Computed values

Q: What does DFT-PBEsol give for monoclinic W2MoSi6 (C2/m, monoclinic) (uniaxially strained by +1.5% along [100], zero transverse strain)?
A: The mean nearest-neighbor separation is 2.607 Å, the smallest first-neighbour distance of silicon is 2.603 Å and the maximum distance from Si to its first-shell neighbors is 2.656 Å.

As measured, RbCl (rocksalt, Fm-3m) has a band gap of 8.2 eV (80 K, direct, Γ15(3/2)-Γ1 interband threshold, optical absorption).
Q: What does GW (G0W0@PBE) give for B2 RbCl?
A: The computed bandgap is 7.5 eV.

Task: estimate the DFT-PBEsol result for a sheet of InGaSe2 (on the lattice of InGaS2) (remark: doubtful).
Answer: electron affinity χ 3.9 eV

Task: estimate the DFT-r2SCAN result for TiHf2NbO8 (C2/m).
Answer: net magnetic moment μ 0.1 μ_B/atom

Q: What does DFT-r2SCAN give for kappa-carbide Fe3AlC (remark: doubtful: it includes the strain energy of another functional's geometry)?
A: The formation energy from the elements is 0.0 eV/atom.

When unstrained TlI (CsCl type, Pm-3m) is measured, the zone-centre TO phonon is 53 cm⁻¹ (infrared absorption).
Q: What does DFT-PBE give for rock salt TlI (+1% biaxial strain parallel to (001)) (remark: without LO-TO splitting)?
A: The ω_max(Γ) is 43 1/cm.

Q: What does rev-vdW-DF2 give for tetragonal Sb2RuCoO6 (P4mm, tetragonal)?
A: The net magnetic moment μ is 0.3 μ_B/atom.

When NaRhO2 (R-3m) is measured, the band gap is 1.8 eV (298 K, UV-vis diffuse reflectance).
Q: What does GW (G0W0@PBE) give for O3-NaRhO2 (R-3m, rhombohedral)?
A: The computed bandgap is 2.5 eV.

Q: What does MACE-MPA-0 (machine-learned potential) give for monoclinic Li2TaSbN4 (C2/m, monoclinic)?
A: The average volume per atom is 11 Å³/atom.

Task: estimate the DFT-PBE result for hexagonal LaNi4B (P6/mmm, hexagonal).
Answer: formation energy from the elements -0.4 eV/atom

Q: What does optB86b-vdW give for LiAl (Fd-3m) (on the lattice of LiIn)?
A: The lowest q = 0 optical phonon frequency ν_opt (minus sign if imaginary) is 180.5 1/cm.

Task: estimate the DFT-PBE result for Zr4Co7Ge6 (Im-3m).
Answer: DOS within ~0.4 eV of E_F 0.476 states/eV per atom

Task: estimate the MACE-MPA-0 (machine-learned potential) result for orthorhombic La2AuCuSe4 (Pma2, orthorhombic) (-3.6% biaxial strain parallel to (001)).
Answer: average volume per atom 24 Å³/atom

Task: estimate the DFT-PBEsol result for FeB-type LaSi (Pnma) (at 3 GPa).
Answer: maximum distance from La to its first-shell neighbors 3.224 Å and volume change -3.744 %

Task: estimate the DFT-PBEsol result for rhombohedral NaMn4O8 (R-3m, rhombohedral).
Answer: net magnetic moment μ 0.8 μ_B/atom

Task: estimate the PET-OMat-S (machine-learned potential) result for orthorhombic MnNiF4 (Cmmm, orthorhombic) (remark: without LO-TO splitting).
Answer: ω_max(Γ) 484 1/cm

Task: estimate the optB88-vdW result for tetragonal InBi (P4/nmm, tetragonal) (remark: doubtful: the k-mesh, or the interpolation on it, may be too coarse).
Answer: avg. Fermi velocity v_F 6.191 10⁵ m/s

Task: estimate the RPBE result for tetragonal Ba2ZrTiO6 (P4/mmm, tetragonal).
Answer: electron effective mass 0.73 m_0

Experimentally, NiWO4 (P2/c) has a formation enthalpy of -270.9 kcal/mol (298 K).
Q: What does DFT-PBE give for monoclinic NiWO4 (P2/c, monoclinic)?
A: The formation energy from the elements is -1.7 eV/atom.

Q: What does DFT (LDA) give for hexagonal GaTe (P6_3/mmc, hexagonal) (remark: doubtful)?
A: The DOS within ~0.2 eV of E_F is 0.352 states/eV per atom and the avg. Fermi velocity v_F is 7.361 10⁵ m/s.

Task: estimate the PET-OMAD-S (machine-learned potential) result for trigonal CaGe2 (P-3m1, trigonal).
Answer: formation energy from the elements -0.5 eV/atom

Q: What does DFT-PBEsol give for rhombohedral Sr2BN2Br (R-3m, rhombohedral) (remark: without LO-TO splitting)?
A: The ω_max(Γ) is 1729 1/cm.

Q: What does DFT-PBE give for hexagonal AgIn (P-6m2, hexagonal) (-1% biaxial strain parallel to (11-20)) (remark: doubtful)?
A: The strain energy is 0.784 meV per atom.

Q: What does PET-OMat-S (machine-learned potential) give for rhombohedral Ta3WMo3 (R3m, rhombohedral) (remark: without LO-TO splitting)?
A: The ω_max(Γ) is 234 1/cm.

In experiments on Si (phase not stated), the smallest direct gap is 3.4 eV (4 K).
Task: estimate the DFT-HSE06 result for hexagonal diamond Si (P6_3/mmc, hexagonal).
Answer: computed smallest direct gap 1.743 eV

Q: What does PBE+D3(BJ) give for trigonal SnTi2MoS8 (P3m1, trigonal) (lattice parameters set to SnHf2MoS8 values)?
A: The mean nearest-neighbor separation is 2.482 Å and the mean bond length between the Ti site and its 6 nearest neighbours is 2.452 Å.

Task: estimate the DFT-PBE result for tetragonal Y2PN (P4/mmm, tetragonal).
Answer: G_Hill 78.52 GPa, E_VRH 188.7 GPa, elastic modulus C11 206.6 GPa, elastic modulus C12 64.69 GPa, elastic modulus C13 44.20 GPa and elastic modulus C33 230.0 GPa

Task: estimate the DFT-PBEsol result for Ga3Al5N8 (Pm).
Answer: a 5.431 Å, cell length b 3.139 Å, lattice parameter c 10.14 Å, volumetric mass density 4.381 g/cc, mean nearest-neighbor separation 1.901 Å and β (conventional cell) 90.02 deg

Task: estimate the DFT-r2SCAN result for stage-2 lithiated graphite (LiC12) ([1-100] axis strained uniaxially by +2.4%) (remark: doubtful: it includes the strain energy of another functional's geometry).
Answer: strain energy 16.50 meV per atom

Q: What does PET-OMAD-S (machine-learned potential) give for trigonal Cd3Zn3SSe5 (P3m1, trigonal)?
A: The elastic modulus C44 is 16.63 GPa, the ν_H is 0.345, the polycrystalline longitudinal sound velocity is 3.908 km/s, the transverse elastic wave velocity in the polycrystal is 1.901 km/s and the Debye temperature from elastic constants is 218.5 K.

Task: estimate the DFT-PBE result for cubic TiSiO4 (F-43m, cubic).
Answer: electron effective mass 3.82 m_0

Task: estimate the MACE-MPA-0 (machine-learned potential) result for cubic NbMoCo4 (F-43m, cubic) ([111] axis strained uniaxially by +2%).
Answer: average volume per atom 12 Å³/atom